Calculations on lead scandium niobate (Pb2ScNbO6) (P4/mmm) with DFT-r2SCAN (remark: doubtful) yield an average electron effective mass of 0.47 m_e. With DFT-PBEsol, we obtain for wurtzite AlN (P63mc) (+0.8% uniaxial strain along [11-20]) a lowest optical-branch frequency at the BZ center (negative for an imaginary mode) of 235.3 cm^-1 and an average high-frequency dielectric constant of 4.571. Experimentally, unstrained AlN (P63mc) has an electronic permittivity of 4.6. Calculations on W2SeO9 (P4/mmm) (on the lattice of W2MoO9) with DFT (LDA) (remark: doubtful: the average over energy may be far from the value at the Fermi level itself, and can even change the other way) yield a DOS near EF (about ±0.4 eV) of 0.368 states/eV per atom. Calculations on CuMnO2 (P-1) (+1.2% biaxial strain in the (100) plane) with DFT-PBEsol yield a reciprocal of the direction-averaged inverse hole effective mass of 2.137 m_e, a largest local spin magnetic moment μ_spin of 3.481 μ_B, an E(ε) − E(0) of 2.066 meV per atom and an average in-plane normal stress (+ tensile, − compressive) of 2.642 GPa. Experiment gives unstrained CuMnO2 (triclinic, magnetically ordered, P-1) an ordered moment of 3.05 μB (powder, for Mn, earlier neutron diffraction). Calculations on Ge6Sn2Se7Te (Pm) (biaxial ε∥ = -1.5%, (001) plane) with DFT-PBE (remark: doubtful: the gap is so narrow that the bands may be crossed or inverted) yield a calculated lowest direct bandgap of 0.180 eV. Calculations on Tc2Al (I4/mmm) with optB88-vdW (remark: without LO-TO splitting) yield a maximum zone-center phonon frequency (no LO-TO splitting) of 326 cm^-1. With DFT-PBE, we obtain for a two-dimensional structure of PbHfNP (-3% in-plane biaxial strain) (remark: doubtful) a mean nearest-neighbour (NN) spacing of 2.441 Å, an out-of-plane distance between the outermost atoms of 4.630 Å, a minimum first-shell distance around P of 2.817 Å and a longest P bond length in the first coordination shell of 2.840 Å. Calculations on delta′-niobium nitride (P63/mmc) with WC (remark: doubtful: it includes the strain energy of another functional's geometry) yield an energy relative to the rock-salt phase of -150.9 meV per atom. With GW (G0W0@PBE), we obtain for ordered Sn0.5Si0.5O2 (Cmmm) (ε_biax = +1% in the (001) plane, all other strains zero) a calculated bandgap energy of 3.83 eV. Calculations on SrMg (Pm-3m) with PBE+SOC yield a DOS near EF (about ±0.2 eV) of 0.909 states/eV per atom and a mean magnitude of the group velocity on the Fermi surface of 4.627 10⁵ m/s. Calculations on SnCdS2 (Cm) with PBE+D3(BJ) (remark: doubtful) yield a total (electronic + ionic) dielectric constant of 65.5. With PET-OMat-S (machine-learned potential), we obtain for TiSiC2 (Cm) (biaxial ε∥ = +0.8%, (001) plane) an average volume per atom of 12.0 Å³/atom.